Formula  Symmetry  System  observed  Theory  Remark  Volume [Å³ per atom]
cubic LiTiRhGe  F-43m, no. 216  -  -  HSE06 hybrid DFT  -  13.4
rhombohedral TaNbCuAl3  R3m, no. 160  uniaxially strained by +2% along [1-100]  -  DFT (PBEsol)  -  15.0
cubic Ni3Sb  Pm-3m, no. 221  -  Ni3Sb (Pmmn): volume = 13.02 Å³/atom (diffraction)  DFT (PBEsol)  -  12.5
tetragonal Li2BeSiTe4  I-4, no. 82  at 4 gigapascals  -  PET-OMat-S (machine-learned potential)  -  25.1
tetragonal TaTiNb4Si4  P4/m, no. 83  -  -  HSE06 hybrid DFT  -  15.5
cubic TaNbMoAu  F-43m, no. 216  -  -  r2SCAN meta-GGA  -  17.2
rhombohedral HgIn2Se2  R-3m, no. 166  -  -  PET-OMAD-S (machine-learned potential)  doubtful: it relaxed to a cell whose proportions differ from the given one's by over 8%  30.1
cubic V6In2N  Fm-3m, no. 225  -  -  HSE06 hybrid DFT  -  13.5
monoclinic C2H6Zn  P2_1/c, no. 14  at 1.5 gigapascals  -  HSE06+D3  -  8.7
CsMgBeI5  P1  -  -  HSE06 hybrid DFT  -  44.8
tetragonal K2NaLiTe2  P-4m2, no. 115  -  -  optB88-vdW  -  32.3
tetragonal TaNi  P4/nmm, no. 129  -  -  HISS  -  14.1
cubic ordered Mg0.75Hg0.25Te  P-43m, no. 215  uniaxially strained by +3% along [001]  -  AM05  -  34.2
L12 PdCu3  -  at 3 gigapascals  PdCu3 (Pm-3m) at ambient pressure: volume = 12.56 Å³/atom (diffraction)  PET-MAD-S 1.6 (machine-learned potential)  -  12.1
rhombohedral MgHfN2  R-3m, no. 166  at 5 gigapascals  -  r2SCAN meta-GGA  -  10.9
monoclinic Cs3RbCu2P2  Pm, no. 6  -  -  DFT-LDA  -  29.1
tetragonal Ti2CuGe  P4/mmm, no. 123  -1% equibiaxial strain in (001)  -  optPBE-vdW  -  15.0
rhombohedral Hg2Zn3S3Te2  R3m, no. 160  -  -  HISS  -  25.2
monoclinic Sc4PAsBi2  P2/m, no. 10  -  -  DFT (PBEsol)  -  22.3
orthorhombic cobalt monosilicide (CoSi)  Pnma, no. 62  uniaxially strained by +1% along [010]  -  DFT-LDA  -  11.1
trigonal Ta2TiCo9  P-3m1, no. 164  -3% equibiaxial strain in (0001)  -  r2SCAN+SOC  -  11.0
tetragonal TiCrIr6  P4/mmm, no. 123  -  -  DFT (PBEsol)  -  13.8
tetragonal TiPdAu  I4mm, no. 107  -  -  PET-OMAD-S (machine-learned potential)  -  15.6
layered hexagonal MgMoN2  -  at 3 gigapascals  MgMoN2 (P63/mmc) at ambient pressure: volume = 9.68 Å³/atom (298 K, diffraction)  TM  -  9.5
YSc2Pd3  P4/mmm  -  -  rev-vdW-DF2  -  18.9
ST12 silicon  -  -  Si (Fd-3m): volume = 20.02 Å³/atom (diffraction)  r2SCAN meta-GGA  -  18.4
tetragonal lanthanum vanadate (LaVO4)  I4_1/a, no. 88  -  LaVO4 (P21/c): volume = 13.91 Å³/atom (diffraction)  r2SCAN meta-GGA  -  13.5
rhombohedral NaAlSe2  R-3m, no. 166  -  NaAlSe2 (C2/c): volume = 24.88 Å³/atom (diffraction)  MS-B86bl  -  21.6
monoclinic Mg2SiGe2  Cm, no. 8  -  -  DFT (PBEsol)  -  20.8
monoclinic Y6CrIn2N3  C2/m, no. 12  -  -  MACE-MPA-0 (machine-learned potential)  -  20.7
monoclinic Ag2CdGeTe2Se2  C2, no. 5  -0.75% equibiaxial strain in (100)  -  DFT (PBEsol)  -  28.1
rhombohedral Li2Cd2PBi  R3m, no. 160  -  -  r2SCAN meta-GGA  -  22.7